| Formula | Symmetry | Case | Theory | Remark | Volume [Å³ per atom] | measured |
|---|---|---|---|---|---|---|
| CaIrO2S | P4/mmm | - | MACE-MPA-0 (machine-learned potential) | - | 15.3 | - |
| CuCd2GaSe4 | I-42m | - | r²SCAN | - | 25.2 | - |
| Ge3N4 | I-43d | - | PBE | - | 11.6 | - |
| Ti2PbSrO6 | Cmcm | - | MACE-MPA-0 (machine-learned potential) | - | 12.4 | - |
| Ni2FeTeO6 | R3 | (0001) biaxial strain, ε = -2% | PBE | not the ground state | 10.8 | - |
| Y2InN3 | P-3m1 | - | PET-OMat-S (machine-learned potential) | - | 14.2 | - |
| AlInYN3 | P3m1 | - | r²SCAN | - | 11.9 | - |
| CaF2 | P42/mnm | (001) biaxial strain, ε = +1.2% | PW91 | - | 16.4 | unstrained CaF2 (Fm-3m): volume 13.50 Å³/atom (100 K, diffraction) |
| GaIn7Al4N12 | P3m1 | - | PET-OMat-S (machine-learned potential) | - | 13.8 | - |
| In3Au2Pd | R3m | under 4 GPa | PBE | - | 21.9 | - |
| ordered In0.5Ga0.5As0.5Sb0.5 | Pmm2 | - | PBE | - | 29.8 | - |
| LaLuO3 | Pnma | +3% uniaxial strain along [010] | PBE | - | 14.9 | - |
| WNbSi4 | C2/m | (001) biaxial strain, ε = -2% | CHGNet 0.3.0 (machine-learned potential) | - | 14.2 | - |
| GdLaO2S | P3m1 | +1.5% uniaxial deformation along [11-20] | MACE-MPA-0 (machine-learned potential) | - | 18.7 | - |
| Ta2O5 | I4/mmm | - | PW91 | - | 19.2 | Ta2O5 (Pmmm): volume 12.73 Å³/atom (diffraction) |
| Mo2Ti | Fmmm | +2% uniaxial deformation along [010] | EAM (force field) | - | 16.3 | - |
| Ca2RuO4 | Cmce | - | MACE-MPA-0 (machine-learned potential) | - | 12.7 | Ca2RuO4 (Pbca): volume 12.69 Å³/atom (diffraction) |
| AgNiCoTi | P4mm | - | PBE | - | 13.6 | - |
| PtSeS | P3m1 | (0001) biaxial strain, ε = +1.5% | rev-vdW-DF2 | - | 19.4 | - |
| ordered In0.25Al0.75Sb | Amm2 | - | PBEsol | - | 30.6 | - |
| FeCoPdNi | Pmmm | - | SevenNet-0 (machine-learned potential) | - | 12.3 | - |
| Cs2S | P42/mnm | - | rev-vdW-DF2 | - | 53.4 | Cs2S (Pnma): volume 39.93 Å³/atom (diffraction) |
| Sc4GaAl3N8 | Pm | -1% uniaxial strain along [100] | PET-OMAD-S (machine-learned potential) | - | 9.9 | - |
| SiTi | Fm-3m | - | PBEsol | - | 16.0 | - |
| MgZnO2 | Pmn21 | - | rigid-ion Morse (force field) | - | 12.4 | - |
| ZrLa2CaO6 | P21/c | - | MACE-MPA-0 (machine-learned potential) | - | 14.9 | - |
| hexagonal InNi2 | - | under 4 GPa | PET-OMat-S (machine-learned potential) | - | 13.6 | InNi2 (P63/mmc) at ambient pressure: volume 12.97 Å³/atom (diffraction) |
| HfSiO4 | Pmc21 | - | PBE | - | 20.3 | HfSiO4 (I41/amd): volume 10.73 Å³/atom (diffraction) |
| TaTeF2 | P4/mmm | - | SevenNet-l3i5 (machine-learned potential) | - | 22.9 | - |
| NiPdPt2Co4O8 | C2/m | - | PBE | - | 10.3 | - |
| Al4As3N | P-43m | - | SevenNet-l3i5 (machine-learned potential) | - | 19.5 | - |
| HfTa3Si4 | Pmm2 | - | PBEsol | - | 16.0 | - |